DFT results

| formula | symmetry | case | experiment | theory | remark | formation energy [eV per atom] |
|---|---|---|---|---|---|---|
| rhombohedral In3Ga2P3As2 | R3m | - | - | DFT (PBEsol) | - | -0.23 |
| monoclinic K12C2TeSe | P2/m | - | - | PBE+D3(BJ) | doubtful: it includes the strain energy of another functional's geometry | 0.23 |
| ZnSc2O4 spinel | - | - | - | r²SCAN+D3(BJ) | - | -3.22 |
| HfSnCl8 | P2 | - | - | SevenNet-0+D3(BJ) (machine-learned potential) | - | -1.58 |
| tetragonal YVRu2 | P4/mmm | - | - | SevenNet-0 (machine-learned potential) | - | -0.29 |
| orthorhombic TaNbO5 | Pmn21 | - | - | DFT (PBE) | doubtful: it includes the strain energy of another functional's geometry | -2.77 |
| hexagonal boron nitride | P-6m2 | two-dimensional crystal, 1-layer | - | DFT (LDA) | - | -1.67 |
| monoclinic NbW3Se4Te4 | Pm | - | - | PBE+D3(BJ) | - | -0.36 |
| tetragonal Fe2CoNi | P4/mmm | - | - | DFT (PBE) | doubtful: it includes the strain energy of another functional's geometry | 0.01 |
| monoclinic cobalt monogermanide | - | - | - | DFT (r2SCAN) | - | -0.06 |
| orthorhombic antimony(III) selenide | Pnma | - | formation enthalpy -127.9 kJ/mol (powder, 298.15 K, direct-synthesis block calorimetry) | PBE+D4 | doubtful: it includes the strain energy of another functional's geometry | -0.26 |
| trigonal ScAlSe3 | P3m1 | - | - | r²SCAN+D3(BJ) | - | -1.47 |
| tetragonal Hf2ZrTiO8 | I-4 | - | - | SCAN | - | -3.74 |
| rhombohedral Ti2NO | R-3m | - | - | SevenNet-l3i5 (machine-learned potential) | - | -2.15 |
| HT-clinoenstatite magnesium metasilicate | - | - | MgSiO3 (enstatite, Pbca): formation enthalpy -1545.6 kJ/mol (298 K, assessed for consistency with phase equilibria) | r²SCAN+rVV10 | doubtful: it includes the strain energy of another functional's geometry | -3.15 |
| monoclinic Sc3InGa2N6 | P2/m | - | - | PET-MAD-S 1.6 (machine-learned potential) | - | -1.11 |